RuY (Pm-3m), [111] axis strained uniaxially by -0.75%
functional: M11-L
calculated bandgap: 0.00 eV

β-magnesium molybdate, -2.25% biaxial strain parallel to (001)
functional: HSE
lattice constant a: 10.06 angstrom
b: 9.089 angstrom
unit-cell edge length c: 7.122 angstrom
ρ: 3.919 g/cm3
average nearest-neighbor distance: 1.792 angstrom
shortest bond length from Mg to its first coordination sphere: 2.001 angstrom

ReF6 (rhenium(VI) fluoride) (R-3)
functional: PBEsol+SOC
magnetic moment: 0.10 Bohr magnetons per atom

ilmenite cadmium titanium oxide, at 6 GPa
functional: r²SCAN
mean atomic volume: 11.5 Å³/atom
experimental value: CdTiO3 (R-3) at ambient pressure: volume 11.85 Å³/atom (diffraction)

In6AsP5 (P31m), +4.5% shear strain between [11-20] and [1-100]
functional: PET-MAD-S 1.6 (machine-learned potential)
E(ε) − E(0): 4.635 meV/atom
stress in shear: 1.321 GPa

CuLi2S2Se2Ta (Fmm2)
functional: evGW@r²SCAN
calculated minimum direct energy gap: 2.677 eV

Ag2MgSe3SiTe (Cm)
functional: GGA-PBEsol
remark: doubtful
reciprocal of the direction-averaged inverse hole effective mass: 0.255 m_0

C14H12N2S4 (P-1), at 2 GPa
functional: rVV10
remark: doubtful
m_e*: 1.08 m_0

Ti2GaC (R3m)
functional: r²SCAN
mean atomic volume: 13.6 Å³/atom

Co2Cu (P-3m1)
functional: EAM (force field)
remark: without LO-TO splitting
highest-frequency Γ mode without LO–TO splitting: 267 cm-1

CrOsRu4Ta6 (Immm)
functional: PET-OMat-S (machine-learned potential)
remark: without LO-TO splitting
highest-frequency Γ mode without LO–TO splitting: 246 cm-1

CoTa6W5 (Immm)
functional: MACE-MPA-0 (machine-learned potential)
mean atomic volume: 16.7 Å³/atom